Calculated properties

Q: What does HSE06 hybrid DFT give for cubic perovskite OsKO₃?
A: The calculated bandgap is 0.00 eV.

Q: What does HSE06 hybrid DFT give for LaCu₂NaAs₂ (P3̄m1, No. 164) (lattice parameters set to NaCu₂LaP₂ values)?
A: The calculated bandgap is 0.00 eV.

Task: estimate the GGA-PBEsol result for GaInAs₂ (P3m1, No. 156) ((101̄0) in-plane biaxial strain of +0.8%).
Answer: calculated bandgap 0.00 eV
When Ga0.5In0.5As (alloy, F-43m) is measured, the band gap is 0.72 eV (polycrystal, 300 K, direct, n = 5e16 to 2.5e18 cm-3, photoconductivity).

Task: estimate the evGW0@PBEsol result for Ti2N2S (Cmc21) (+2% uniaxial strain along [001]) (remark: doubtful: the step to a band edge, which was taken from another method's bands, may not hold here).
Answer: calculated bandgap 3.04 eV

Q: What does GGA-PBEsol give for Ge₃Si₃C₂ (Pm, No. 6) ((001) in-plane biaxial strain of +1%)?
A: The calculated bandgap is 0.00 eV.

Q: What does WC give for FeMn₂Nb (P4/mmm, No. 123)?
A: The calculated bandgap is 0.00 eV.

Q: What does HSE06 hybrid DFT give for CuO (P4₂/mmc, No. 131) (sheared by +4.5% between the [001] and [100] axes) (remark: doubtful)?
A: The calculated bandgap is 0.87 eV.

Task: estimate the v2-sregTM result for AgY₃O (P4/mbm, No. 127) (lattice parameters set to Y₃CuO values).
Answer: calculated bandgap 0.00 eV

Q: What does HSE06+D3(BJ) give for C22H12N2O2S (P-1)?
A: The calculated bandgap is 1.55 eV.

Task: estimate the GGA-PBEsol result for La12PdAuIn4 (P-62m) (-1.5% biaxial strain in the (0001) plane).
Answer: calculated bandgap 0.00 eV

Q: What does HSE06 hybrid DFT give for Pb2Te2Se (Cmcm)?
A: The calculated bandgap is 0.00 eV.

Task: estimate the GGA-PBEsol result for In₂Ti₆N (P3̄m1, No. 164) (at p = 1.5 GPa).
Answer: calculated bandgap 0.00 eV

Q: What does HSE06 hybrid DFT give for Pb₅Sr₃O₈ (Cm, No. 8)?
A: The calculated bandgap is 2.60 eV.

Q: What does DFT-LDA give for URhAl (P-62m)?
A: The calculated bandgap is 0.00 eV.
In the lab, URhAl (P-62m) shows a band gap of 0 eV (a metal, no gap).

Task: estimate the PBEsol+DMFT result for CuSnZn2O4 (Imm2) (at 4 GPa).
Answer: calculated bandgap 0.85 eV

Task: estimate the DFT-LDA result for C₉H₉ClN₂O₂ (P1̄, No. 2).
Answer: calculated bandgap 2.34 eV

Q: What does HSE06+D3 give for Hf₄O₄TeS₃ (I4mm, No. 107) (I4mm ordering, 57% unlike pairs)?
A: The calculated bandgap is 2.12 eV.

Task: estimate the HISS result for SrCa3Pt2Pd (R3m) (R3m order with 50% unlike pairs).
Answer: calculated bandgap 0.00 eV

Q: What does HSE06+D3(BJ) give for NbInS₃ (P2₁/m, No. 11) ((100) in-plane biaxial strain of +0.5%)?
A: The calculated bandgap is 0.00 eV.

Task: estimate the HSE06 hybrid DFT result for Pd₆SbTe₂ (I4mm, No. 107).
Answer: calculated bandgap 0.00 eV

Task: estimate the ωB97X result for 1T-HfSe2 (P-3m1).
Answer: calculated bandgap 5.32 eV
Measurements on it find a band gap of 1.1 eV.

Q: What does HSE12s give for ZrSn₂S₄Te₂ (P3̄m1, No. 164)?
A: The calculated bandgap is 0.00 eV.

Q: What does DD-RSH-CAM give for C6H4S4 (P21/c) (at 3 GPa)?
A: The calculated bandgap is 2.47 eV.

Q: What does optB88-vdW give for FeTiGe (P6₃/mmc, No. 194)?
A: The calculated bandgap is 0.00 eV.